Q: What does HSE give for BiY3S6 in P21/m?
A: The ΔHf is -1.82 eV/atom.

Task: estimate the r2SCAN+rVV10 result for GaIn11Ge6Te36 in P1 (spin-paired calculation).
Answer: ΔHf -0.15 eV/atom

Q: What does r2SCAN+rVV10 give for Ca2TlLiO4 in I4/mmm?
A: The ΔHf is -2.27 eV/atom.

Q: What does r2SCAN+U give for Zn15Ni13Co2O32H2 in Cm?
A: The ΔHf is -1.37 eV/atom.

Task: estimate the r2SCAN+rVV10 result for hafnium(IV) selenite in Pa-3.
Answer: ΔHf -1.82 eV/atom

Q: What does GGA-PBEsol give for ZnLi2F4 in Fd-3m?
A: The ΔHf is -2.66 eV/atom.

Task: estimate the r²SCAN result for Sc2MgC in R-3m.
Answer: ΔHf -0.35 eV/atom

Q: What does r²SCAN give for In2Sc3KSe6 in Cmcm?
A: The ΔHf is -1.54 eV/atom.

Q: What does r²SCAN give for Nb4HfSi2Sb in I4/mcm?
A: The ΔHf is -0.65 eV/atom.

Task: estimate the rev-vdW-DF2 result for InO(NO3) in Aem2.
Answer: ΔHf -0.85 eV/atom

Q: What does r²SCAN give for Zr2SrBaO6 in Pmn21?
A: The ΔHf is -3.58 eV/atom.

Task: estimate the HSE result for A-neodymia.
Answer: ΔHf -3.44 eV/atom
Measurements on it find a formation enthalpy of -1808 kJ/mol (powder, 298 K, solution calorimetry).